Compound & Symmetry & System & Method & Remark & Result & experiment \\
\hline
Li2VCrO4 & C2/m, No. 12 & - & GGA-PBE & - & largest single-site spin moment (m_max) 2.592 Bohr magnetons & - \\
VP2O7 & P2_1, No. 4 & -1.2% biaxial strain in the (100) plane & GGA-PBE & - & largest single-site spin moment (m_max) 0.786 Bohr magnetons; energy difference ΔE with respect to the unstrained lattice 2.010 meV atom⁻¹; average in-plane stress (σxx + σyy)/2 (tensile > 0) -2.004 GPa & - \\
sarcopside-type Ni3P2O8 & P2_1/c, No. 14 & - & mBJ & - & largest single-site spin moment (m_max) 1.835 Bohr magnetons & - \\
CaV2SiO6 & C2, No. 5 & - & r2SCAN meta-GGA & - & largest single-site spin moment (m_max) 1.990 Bohr magnetons & - \\
GdAgS2 & R3m, No. 160 & -2.4% biaxial strain in the (0001) plane & GGA-PBE & - & largest single-site spin moment (m_max) 6.777 Bohr magnetons; energy difference ΔE with respect to the unstrained lattice 7.857 meV atom⁻¹; average in-plane stress (σxx + σyy)/2 (tensile > 0) -1.997 GPa & - \\
CoCdCr4O8 & F-43m & on the lattice of CoZnCr4O8 & LDA+U & - & largest single-site spin moment (m_max) 2.914 Bohr magnetons & - \\
NiIBr & - & two-dimensional crystal, +4% biaxial strain in its plane & HSEsol & - & largest single-site spin moment (m_max) 1.515 Bohr magnetons & - \\
TiBiSc2O6 & R3, No. 146 & on the lattice of TiBiFe2O6 & GGA-PBEsol & - & largest single-site spin moment (m_max) 0.271 Bohr magnetons & - \\
MgFeO2 & C2/m, No. 12 & - & HSEsol & not the ground state & largest single-site spin moment (m_max) 3.674 Bohr magnetons & - \\
NiWO4 & P2/c & spins alternating (100) planes & BLYP & - & largest single-site spin moment (m_max) 1.485 Bohr magnetons & NiWO4 (P2/c): ordered moment 2.25 μB (for Ni, by neutron diffraction, on a single crystal) \\
CdMnZnS3 & Imm2, No. 44 & -1.5% biaxial strain in the (001) plane & GGA-PBEsol & - & largest single-site spin moment (m_max) 3.869 Bohr magnetons; energy difference ΔE with respect to the unstrained lattice 1.919 meV atom⁻¹; average in-plane stress (σxx + σyy)/2 (tensile > 0) -0.917 GPa & - \\
MoMnO4 & Cmmm & - & rVV10 & - & largest single-site spin moment (m_max) 3.340 Bohr magnetons & - \\
olivine MgFeSiO4 & - & - & r2SCAN meta-GGA & - & largest single-site spin moment (m_max) 3.650 Bohr magnetons & - \\
MnFeAs & P-62m, No. 189 & -0.75% biaxial strain in the (10-10) plane & GGA-PBE & - & largest single-site spin moment (m_max) 3.060 Bohr magnetons; energy difference ΔE with respect to the unstrained lattice 1.167 meV atom⁻¹; average in-plane stress (σxx + σyy)/2 (tensile > 0) -1.961 GPa & unstrained MnFeAs (Cu2Sb type, P4/nmm): ordered moment 3.6 μB (for Mn, M(II) site, mainly Mn) \\
Pb3CrO4F & I4/mcm, No. 140 & - & PBE+U & - & largest single-site spin moment (m_max) 2.870 Bohr magnetons & - \\
Rb3Co2NiF9 & R-3m, No. 166 & - & PBE+U & - & largest single-site spin moment (m_max) 2.800 Bohr magnetons & - \\
NbReSe2Te2 & P3m1 & - & DFT-LDA & doubtful & largest single-site spin moment (m_max) 0.000 Bohr magnetons & - \\
MnZnS2 & P-3m1, No. 164 & on the lattice of MnZnSe2 & GGA-PBEsol & - & largest single-site spin moment (m_max) 4.224 Bohr magnetons & - \\
Fe2Co4InSb & R-3m & +4.5% shear strain between [11-20] and [1-100] & GGA-PBE & - & largest single-site spin moment (m_max) 2.926 Bohr magnetons; energy difference ΔE with respect to the unstrained lattice 5.609 meV atom⁻¹; shear stress component 2.923 GPa & - \\
NaB2VO6 & Pmn2_1, No. 31 & - & r2SCAN meta-GGA & - & largest single-site spin moment (m_max) 0.000 Bohr magnetons & - \\
Ag4FeCo3O8 & R-3m, No. 166 & - & r2SCAN meta-GGA & - & largest single-site spin moment (m_max) 4.090 Bohr magnetons & - \\
Eu3Pd4As4 & Pmmm, No. 47 & - & PBE+U & - & largest single-site spin moment (m_max) 6.720 Bohr magnetons & - \\
CoZnV2O7 & C2, No. 5 & - & PBE+U & - & largest single-site spin moment (m_max) 2.670 Bohr magnetons & - \\
tetragonal perovskite PbVO3 & - & - & r2SCAN meta-GGA & - & largest single-site spin moment (m_max) 1.007 Bohr magnetons & - \\
Ag2MnNiF7 & Imma, No. 74 & - & PBE+U & - & largest single-site spin moment (m_max) 3.890 Bohr magnetons & - \\
EuLa2Ni3Zn & Cmcm, No. 63 & - & PBE+U & - & largest single-site spin moment (m_max) 6.740 Bohr magnetons & - \\
Fe8Co3Si5 & Pm-3m, No. 221 & - & GGA-PBE & - & largest single-site spin moment (m_max) 1.740 Bohr magnetons & - \\
MgMnOS & Cm, No. 8 & - & GGA-PBE & - & largest single-site spin moment (m_max) 4.123 Bohr magnetons & - \\
Ca2NiGaGe2 & Pnnm, No. 58 & - & GGA-PBE & - & largest single-site spin moment (m_max) 0.000 Bohr magnetons & - \\
Sr2TiCoO6 & P4/mmm & +3% uniaxial strain along [001] & DFT-LDA & doubtful: the k-mesh, or the interpolation on it, may be too coarse & largest single-site spin moment (m_max) 1.268 Bohr magnetons & - \\
La2FeAlO6 & R-3, No. 148 & +1.6% biaxial strain in the (0001) plane, other dimensions held & GGA-PBE & - & largest single-site spin moment (m_max) 3.994 Bohr magnetons & - \\
Ni2HfMnO6 & R3, No. 146 & on the lattice of Ni2HfTiO6 & RPBE & - & largest single-site spin moment (m_max) 2.898 Bohr magnetons & - \\